Computed values

Q: What does HSE give for the (001) facet of Mg2YNi in Cmcm (thickness t = 12.3 Å)?
A: The calculated band gap is 0.00 eV.

Q: What does r²SCAN give for Nb2V3Al in P63/mmc?
A: The density of states within about 0.4 eV of the Fermi level is 1.031 states/eV per atom.

Q: What does HSE give for ordered Cs2AuAs0.5P0.5 in Amm2?
A: The mean distance from P to its 2 nearest neighbours is 2.389 Å.

Task: estimate the rVV10 result for a two-dimensional structure of cobalt trichloride in P-31m (layer count 3).
Answer: cleavage energy 0.29 J/m2

Q: What does GGA-PBEsol give for Ag3Sn in P63/mmc?
A: The density of states within about 0.4 eV of the Fermi level is 0.257 states/eV per atom.

Q: What does HSE06+D3(BJ) give for Hf3Ta2S3Se7 in P3m1?
A: The density of states within about 0.4 eV of the Fermi level is 0.256 states/eV per atom.

Q: What does r²SCAN give for the (110) facet of IrCoGe2 in Fm-3m (thickness t = 8.5 Å)?
A: The mean distance to the nearest neighbour is 2.530 Å, the distance between the film's outermost nuclei is 6.645 Å and the shortest distance between two atoms is 2.456 Å.

Task: estimate the HSE result for Ta2Co3 in Fdd2.
Answer: density of states within about 0.4 eV of the Fermi level 0.545 states/eV per atom

Q: What does r²SCAN give for the point defect Vac_Na^× in NaZnSO4F in C2/c (32 atoms per supercell)?
A: The net spin moment of the cell is 1 μB and the largest spin moment on one atom is 0.058 μB.

Q: What does LDA give for the point defect Al_Si in Sc4SiAsS2 in P2/m (on 1 of 4 sublattice sites)?
A: The density of states within about 0.4 eV of the Fermi level is 0.341 states/eV per atom.

Q: What does GGA-PBEsol give for AgTaSe2S in Cmc21?
A: The formation energy is -0.59 eV/atom.

Task: estimate the r²SCAN+SOC result for the (11-20) facet of Cs2PbF6 in P-3m1 (thickness t = 6.4 Å) (remark: doubtful: it includes the strain energy of another functional's geometry).
Answer: surface energy 0.27 J/m2

Q: What does HSE give for the (100) surface of Ti2In5 in P4/mbm (9.9 Å film)?
A: The density of states within about 0.2 eV of the Fermi level is 0.586 states/eV per atom.

Q: What does r²SCAN+SOC give for the (101) surface of MoPt3Cu2 in P4/mmm (10.7 Å film)?
A: The density of states within about 0.2 eV of the Fermi level is 0.680 states/eV per atom.

Task: estimate the r²SCAN result for Sn5Pb3S2Se2Te4 in I4mm (remark: doubtful: it includes the strain energy of another functional's geometry).
Answer: energy of mixing from Pb4SSeTe2 and Sn4SSeTe2 in the P4mm structure -5.785 meV/atom

Q: What does optB88-vdW give for antifluorite magnesium plumbide?
A: The density of states within about 0.4 eV of the Fermi level is 0.162 states/eV per atom.

Task: estimate the PET-OMat-S (machine-learned potential) result for InGa3Sc2N6 in R3.
Answer: formation energy -0.75 eV/atom

Q: What does r²SCAN give for the (001) facet of BaMgAg in Pnma (thickness t = 4.5 Å)?
A: The density of states within about 0.2 eV of the Fermi level is 0.865 states/eV per atom.

Q: What does PET-OMAD-S (machine-learned potential) give for the (100) facet of PdTi2Ge2 in P4/mbm (thickness t = 9.6 Å)?
A: The surface energy is 1.79 J/m2.

Q: What does mBEEF give for the (11-20) facet of ordered Cd0.5Zn0.5S0.75Se0.25 in R3m (thickness t = 10.0 Å)?
A: The electron affinity is 4.01 eV.

Task: estimate the vdW-DF-cx result for La4IrO7 in C2/m.
Answer: density of states within about 0.4 eV of the Fermi level 0.237 states/eV per atom

Q: What does r²SCAN+SOC give for the point defect Pt_Pd^× in ScPtPd2 in P4/mmm (32 atoms per supercell)?
A: The density of states within about 0.4 eV of the Fermi level is 0.676 states/eV per atom.

Task: estimate the GGA-PBEsol result for the (100) facet of BaSe2S in P-421m (thickness t = 7.1 Å).
Answer: surface energy 0.37 J/m2

Q: What does r²SCAN give for the (110) surface of CeO in Fm-3m (12.2 Å film)?
A: The work function is 2.51 eV.

Q: What does r²SCAN+D3(BJ)-ATM give for the (010) facet of ordered Ba0.5Sr0.5Ge in Pmc21 (thickness t = 12.5 Å)?
A: The work function is 2.51 eV.

Task: estimate the LDA result for the (010) facet of MgPt2Si2 in C2/m (thickness t = 13.7 Å).
Answer: work function 4.75 eV

Q: What does HSE give for the point defect O_i^× in La2MnNiO6 in P21/c (40 atoms per supercell)?
A: The calculated widest gap near the Fermi level is 2.706 eV, the calculated gap between filled and empty levels is 2.706 eV, the net spin moment of the cell is 20 μB and the largest spin moment on one atom is 2.812 μB.
When undoped La2MnNiO6 (P21/c) is measured, the band gap is 1.4 eV.

Task: estimate the HSE result for the point defect In_Mg in MgTi2Sn in P4/mmm (on 1 of 8 sublattice sites).
Answer: density of states within about 0.4 eV of the Fermi level 0.619 states/eV per atom

Q: What does HSE give for the point defect Zr_Hf in Hf6O in R-3 (on 1 of 24 sublattice sites)?
A: The density of states within about 0.4 eV of the Fermi level is 0.348 states/eV per atom.

Q: What does rev-vdW-DF2 give for a two-dimensional structure of WSTe in P63mc (1L)?
A: The calculated band gap is 1.32 eV.

Q: What does HSE give for ordered Cs2Te0.5S0.5Se2 in Cm?
A: The formation energy is -0.92 eV/atom.

Task: estimate the GAM result for MgCu2SiSe4 in I-42m.
Answer: electron effective mass 0.15 m_e